Simulation summary

| Formula | Symmetry | Functional | Volume [Å³ per atom] | expt. |
|---|---|---|---|---|
| alpha-zinc chloride | - | r2SCAN+rVV10 | 24.0 | ZnCl2 (P21/c): volume = 25.10 Å³/atom (diffraction) |
| hexagonal WC | P-6m2 | r2SCAN | 10.4 | volume = 10.38 Å³/atom (diffraction) |
| LiLa4NiO8 | Cmmm, orthorhombic | r2SCAN+U | 13.0 | - |
| Ca3RuO6 | P2_1/c, monoclinic | r2SCAN | 12.6 | - |